Compound  Space group  Case  measured  Functional  Remark  Result
Cd2Zr2P3Cl3  C2/m  +2% uniaxial strain along [001]  -  PET-OMAD-S+D3(BJ) (machine-learned potential)  -  total energy per atom referenced to zero strain 2.356 meV per atom; applied uniaxial stress (σ > 0 for tension) 1.676 GPa
In5PAs4  I-4  -1% biaxial strain in the (001) plane  -  PBEsol  -  lowest optical-branch frequency at the BZ center (negative for an imaginary mode) 58.42 cm⁻¹
calcite-type indium borate  -  (0001) biaxial strain, ε = -1%  unstrained InBO3 (R-3c): band gap = 5.4 eV (powder)  PBEsol  -  calculated band gap E_g 2.92 eV
MoNiSi  F-43m  -  -  SevenNet-0 (machine-learned potential)  -  V/N 14.4 A^3/atom
PbZnSeTe  R3m  -  -  LDA  -  formation energy -0.23 eV atom⁻¹
TiNbN2  C2/m  ε_biax = -3% in the (001) plane, all other strains zero  -  PBE  -  calculated band gap E_g 0.00 eV
CaMg4Nd  F-43m  -  -  r2SCAN  not the ground state  V/N 28.2 A^3/atom
Ga3P2Sb  P3m1  ε_biax = -3% in the (0001) plane, all other strains zero  -  r2SCAN  -  total energy per atom referenced to zero strain 25.63 meV per atom; mean biaxial stress (tension positive) -6.216 GPa
MnFeB2  P21/m  -  -  PBEsol  -  V/N 7.9 A^3/atom
α-Sn2P2O7  P21/c  +1.5% biaxial strain in the (001) plane  unstrained Sn2P2O7 (phase not stated): density = 4.009 g/cm³ (amorphous powder)  PBEsol  -  unit cell dimension a 5.282 Å; unit-cell parameter b 9.854 Å; lattice constant c 7.251 Å; calculated density 3.997 g/cm³; mean NN distance 1.644 Å; shortest Sn nearest-neighbour distance 2.136 Å
Mn2Pt2SnSb  R3m  -  -  PBE  -  calculated band gap E_g 0.00 eV
Fe4STe3  I4mm  at 12 GPa  -  LDA  -  density of electronic states g(E) within roughly 0.2 eV on either side of the Fermi level 0.909 states/eV per atom; spin polarisation near the Fermi level -25.48 %; max. atomic spin moment m_s 1.663 Bohr magnetons